Simulation summary

According to PBEsol, Au<sub>2</sub>PtIn<sub>3</sub> [P4/mmm, tetragonal] has a computed band gap of 0.00 eV.

At the HSE06 level, V<sub>4</sub>W [I4/m, tetragonal] shows a computed band gap of 0.00 eV.

According to r2SCAN+D3(BJ), C<sub>4</sub>H<sub>6</sub>O<sub>4</sub> [P2<sub>1</sub>/c, monoclinic] has a computed band gap of 3.81 eV.

According to MGGAC, Pt5Ni4Co [P4/mmm] (+5.4% shear strain between [110] and [001]) has a computed band gap of 0.00 eV.

At the PBEsol level, In3NP2 [P3m1] shows a computed band gap of 0.00 eV.

At the SCAN0 level, sodium potassium niobate (KNaNb<sub>2</sub>O<sub>6</sub>) [Amm2, orthorhombic] shows a computed band gap of 4.61 eV.

At the HSE06 level, BiSbO<sub>2</sub>Se [Cmmm, orthorhombic] ((001)-plane biaxial strain: -2.25%) shows a computed band gap of 0.29 eV.

At the DD-r2SCANH level, Rb2ZrI3Br3 [R-3m] (at 2 GPa) shows a computed band gap of 3.37 eV.

At the HSE06 level, MnRu2In3 [P4/mmm] (on the lattice of MnCo2In3) shows a computed band gap of 0.00 eV.

At the PBEsol+DMFT level, VTe<sub>3</sub> [Cmcm, orthorhombic] (at p = 0.5 GPa) shows a computed band gap of 0.00 eV.

According to HSE12, ordered Zr<sub>0.8</sub>Ti<sub>0.2</sub>Mg [P4/mmm, tetragonal] has a computed band gap of 0.00 eV.

According to HSE06, Nb<sub>2</sub>Ag<sub>2</sub>MgBaO<sub>8</sub> [P-3, trigonal] has a computed band gap of 3.99 eV.

At the r2SCAN level, GdSb<sub>2</sub>O<sub>4</sub>Cl [P4/mmm, tetragonal] shows a computed band gap of 1.08 eV.

At the LDA level, Al<sub>3</sub>CuPtNi [Pmm2, orthorhombic] (at p = 7.5 GPa) shows a computed band gap of 0.00 eV.

According to r2SCAN, RuAsSe [P2<sub>1</sub>, monoclinic] ((001)-plane biaxial strain: +2%) has a computed band gap of 1.00 eV.

According to HSE06, Ni<sub>3</sub>Sr<sub>2</sub>Sb<sub>4</sub> [P-4m2, tetragonal] has a computed band gap of 0.00 eV.

At the HSE06 level, GaAlZn<sub>2</sub>Ag<sub>2</sub>Se<sub>6</sub> [P1, triclinic] shows a computed band gap of 1.31 eV.

As measured, MoP2 (orthorhombic Cmc21) has a band gap of 0 eV (metallic, no gap). At the PBEsol level, MoP2 [Pa-3] shows a computed band gap of 0.00 eV.

At the OFR2 level, chromium titanium aluminum carbide (TiCr<sub>2</sub>AlC<sub>2</sub>) [P6<sub>3</sub>/mmc, hexagonal] (at p = 10 GPa) shows a computed band gap of 0.00 eV.

At the WC level, SnCaSr<sub>4</sub>S<sub>6</sub> [C2/m, monoclinic] shows a computed band gap of 2.06 eV.

At the r2SCAN level, MnPb4 [Fmmm] (+2% biaxial strain in the (001) plane) (remark: not the ground state) shows a computed band gap of 0.00 eV.

According to PBEsol+DMFT, Mn<sub>2</sub>CuSe<sub>4</sub> [C2/m, monoclinic] has a computed band gap of 0.00 eV.

At the HSE06 level, CaSbO<sub>3</sub> [R-3, rhombohedral] (under +4.5% shear between [11-20] and [0001]) shows a computed band gap of 2.51 eV.

When unstrained HfS2 (P-3m1) is measured, the band gap is 1.96 eV (indirect). According to HSE12, CdI2-type hafnium disulphide (uniaxial [0001] strain of +2%, laterally clamped) has a computed band gap of 2.25 eV.